DFT results

kesterite Cu₂ZnGeS₄ (space group I4̄), under biaxial strain of +2% in the (100) plane by r2SCAN meta-GGA => lowest optical phonon at the zone centre (negative if imaginary) 81.07 cm⁻¹
intermetallic TiCuGa₂ (space group P4/mmm) by DFT (PBEsol) => lowest optical phonon at the zone centre (negative if imaginary) 131.5 cm⁻¹, resistivity from phonons at 300 K (in the basal plane) 14.44 μΩ cm, resistivity from phonons at 300 K (along c) 9.603 μΩ cm, electron-phonon coupling constant λ 0.203, electrons' mean free path at 300 K 11.97 nm
BeCu2Br4 (space group I-42m) by r2SCAN meta-GGA => lowest optical phonon at the zone centre (negative if imaginary) 50.67 cm⁻¹, mean electronic relative permittivity 3.968, long-wavelength refractive index (mean over directions) 1.992, birefringence (extraordinary less ordinary index) -0.010
Na2MoOF5 (space group I4mm) by DFT (PBEsol) => lowest optical phonon at the zone centre (negative if imaginary) -98.89 cm⁻¹
YSeI (space group Pmmn), -3% biaxial strain in the (001) plane, other dimensions held by HSE06+D3 => lowest optical phonon at the zone centre (negative if imaginary) 39.22 cm⁻¹
BiTeS (space group C2/m) by rev-vdW-DF2 => lowest optical phonon at the zone centre (negative if imaginary) 30.29 cm⁻¹
CdSiPBi (space group I212121), +2.4% uniaxial strain along [010] by BEEF-vdW => lowest optical phonon at the zone centre (negative if imaginary) 24.63 cm⁻¹
HgBe₃S₃Se (space group R3m), ε_[112̄0] = +2%, uniaxial by r2SCAN meta-GGA => lowest optical phonon at the zone centre (negative if imaginary) 35.99 cm⁻¹, mean electronic relative permittivity 5.906, long-wavelength refractive index (mean over directions) 2.430
V2Ni (space group Fmmm), +2% biaxial strain in the (010) plane, other dimensions held by r2SCAN meta-GGA => lowest optical phonon at the zone centre (negative if imaginary) 138.0 cm⁻¹
rubidium sodium gold arsenide RbNaAuAs (space group Ama2) by r2SCAN meta-GGA => lowest optical phonon at the zone centre (negative if imaginary) 40.71 cm⁻¹, mean electronic relative permittivity 7.367, long-wavelength refractive index (mean over directions) 2.714
strontium scandium bismuth oxide Sr₂ScBiO₆ (space group I4/m) by r2SCAN meta-GGA => lowest optical phonon at the zone centre (negative if imaginary) -84.18 cm⁻¹, mean electronic relative permittivity 4.373, long-wavelength refractive index (mean over directions) 2.091, birefringence (extraordinary less ordinary index) 0.025
Ga3AlAs3N (space group Pmm2) by GFN1-xTB (tight binding) => lowest optical phonon at the zone centre (negative if imaginary) 56.30 cm⁻¹
CdSiP2 (space group I-42d) by r2SCAN meta-GGA => lowest optical phonon at the zone centre (negative if imaginary) 69.37 cm⁻¹, mean electronic relative permittivity 9.607, long-wavelength refractive index (mean over directions) 3.099; vs measured: refractive index = 3.11 (at 1064 nm, along c, quoted index for the pump beam)
GeSi₂ (space group P3̄m1), under 1 GPa pressure by DFT (PBEsol) => lowest optical phonon at the zone centre (negative if imaginary) 72.80 cm⁻¹, mean lattice thermal conductivity at 300 K 66.69 W/(m K), lattice thermal conductivity across the c axis at 300 K 72.30 W/(m K), lattice thermal conductivity along the c axis at 300 K 55.46 W/(m K), mean lattice thermal conductivity at 300 K with a single isotope of each element 76.04 W/(m K)
cesium rubidium indium bromide CsRbIn₂Br₆ (space group Cm) by r2SCAN meta-GGA => lowest optical phonon at the zone centre (negative if imaginary) 25.44 cm⁻¹, mean electronic relative permittivity 2.850, long-wavelength refractive index (mean over directions) 1.688
yttrium indium aluminum nitride YInAl₂N₄ (space group I4̄), under biaxial strain of +1.5% in the (001) plane by PET-OMAD-S+D3(BJ) (machine-learned potential) => lowest optical phonon at the zone centre (negative if imaginary) 146.9 cm⁻¹